crystal, space group, case, method, calculated band gap [eV], measured
BaCdF4, Cmcm, -, RS-DDH, 8.24, -
GaAlAsBi, P3m1, -, HSE06, 0.00, -
B2NP, Pmc21, "-3.6% biaxial strain in the (100) plane, other dimensions held", DD-r2SCANH, 1.37, -
CaPd3B, P4mm, +4.5% shear strain between [001] and [110], HSE06, 0.00, -
SrCdCu4O6, Pmm2, +3.6% biaxial strain parallel to (001), PBEsol, 0.00, -
NbSnS2Se2, P-3m1, -2.4% biaxial strain parallel to (0001), LDA, 0.00, -
Ba2ZnCd, Fm-3m, -, PBEsol+SOC, 0.00, -
Cd2CuInS4, I-42m, on the lattice of Mg2CuInS4, DD-r2SCANH, 1.73, -
AgInCl3Br, P1, -, r2SCAN+D3(BJ)-ATM, 2.88, -
Sc2TiRh3, Cmmm, -, HSE03, 0.00, -
MgZnO2, Pmmn, -1.5% biaxial strain parallel to (100), B1WC, 4.00, "MgZnO2 (alloy, P63mc): band gap 4.5 eV (film)"
zinc blende ZnS, F-43m, -, LDA, 1.90, "band gap 3.8 eV (sphalerite, p-type)"
CsRbSc2O4, P-6m2, -, HISS, 4.80, -
titanium nickelide, Pnma, -, r²SCAN, 0.00, "TiNi (phase not stated): band gap 0 eV (metallic, no gap)"
Cu2CrS4, I-42m, -, HSE06, 1.18, -
TaCo2Ga, I4/mmm, -, PBEsol, 0.00, -
CsBa2O6I, R3, -, HSE06, 4.14, -
CaCuAl6, P4/mmm, -, LAK, 0.00, -
AgCuF6, R-3, -1.2% biaxial strain parallel to (11-20), r2SCAN+SOC, 0.89, -
Tl2Ga2AlAs5, R3m, -, AM05, 0.00, -
Ge3SnC4, P-6m2, -, HSE06, 1.46, -
Ga4As3P, Amm2, -, LDA, 0.54, "Ga4As3P (alloy, F-43m): band gap 1.72 eV (film, photoluminescence)"
CaAuSb, P6_3mc, +1.2% [1-100] uniaxial strain, sX-LDA, 0.00, -
KClF, I4/mmm, -, B1WC, 4.48, -